DFT results

Crystal; Symmetry; Case; Theory; Remark; Result; experiment
bcc tantalum; -; -; PBE; -; "mean density of states in a window of roughly ±0.2 eV centred on E_F 1.354 states/eV per atom; mean magnitude of the group velocity on the Fermi surface 5.875 10⁵ m/s"; -
La6ZnSiC2; P4/mmm, tetragonal; -; SevenNet-l3i5 (machine-learned potential); -; lowest optical-branch frequency at the BZ center (negative for an imaginary mode) -36.34 cm^-1; -
PtNi; P-3m1, trigonal; -; r²SCAN; -; "mean density of states in a window of roughly ±0.2 eV centred on E_F 1.041 states/eV per atom; mean magnitude of the group velocity on the Fermi surface 3.470 10⁵ m/s; spin polarization P close to the Fermi level -64.06 %; largest atomic spin magnetic moment 0.965 μB"; Ni0.5Pt0.5 (alloy, Fm-3m): ordered moment 0.28 μB (for Ni, magnetic diffuse neutron scattering)
InAlAsSb; P3m1, trigonal; -; HSE06; -; calculated energy gap 0.67 eV; -
Hf3NbN4; P4/mmm, tetragonal; -; r²SCAN+rVV10; -; calculated energy gap 0.00 eV; -
Ta2CoNiSi2; R3m; -; PBEsol; -; cell volume per atom 14.6 Å³ per atom; -
AuCu3Sn4; P2/m, monoclinic; -; RPBE; -; cell volume per atom 21.1 Å³ per atom; -
portlandite (CaH2O2); -; under biaxial strain of +1.5% in the (0001) plane; r²SCAN+D4; -; calculated lowest direct band-gap energy E_dir 4.803 eV; -
Ge4SSeTe2; -; 2D form; LDA; doubtful; electron affinity (EA) 4.04 eV; -
PbSnSSe; R3m, rhombohedral; -; PET-MAD-S 1.6 (machine-learned potential); -; cell volume per atom 27.1 Å³ per atom; -
Mo2SSe3; P3m1; +2% biaxial strain in the (0001) plane; PBE+D3(BJ); -; "directionally averaged hole effective mass (harmonic mean) 0.761 m0; E_strained − E_unstrained 10.76 meV/atom; mean biaxial stress (tension positive) 4.445 GPa"; -
AlB3As4; P-43m; -4.5% biaxial strain in the (001) plane, other dimensions held; RPBE+D3; -; "directionally averaged hole effective mass (harmonic mean) 0.239 m0; E_strained − E_unstrained 58.02 meV/atom; mean biaxial stress (tension positive) -14.00 GPa"; -
Fe2PI; R-3m; -; PBEsol; -; formation energy -0.11 eV atom⁻¹; -
La2RuAlO6; P4/mmm; -; WC; doubtful: it includes the strain energy of another functional's geometry; formation energy -2.71 eV atom⁻¹; -
aluminum niobate; P2/c, monoclinic; -; SevenNet-l3i5 (machine-learned potential); without LO-TO splitting; highest-frequency Γ mode without LO–TO splitting 798 cm^-1; -
lead(II) fluoride; Fm-3m, cubic; -; RPBE; -; "lowest optical-branch frequency at the BZ center (negative for an imaginary mode) 77.03 cm^-1; one-third of the trace of the high-frequency dielectric tensor 3.158; n_avg (long-wavelength limit, mean over directions) 1.777; birefringence Δn (n_e − n_o) 0.000"; electronic permittivity 2.9 (fluorite, approximate value), refractive index 1.767 (CaF2 type, at 589 nm)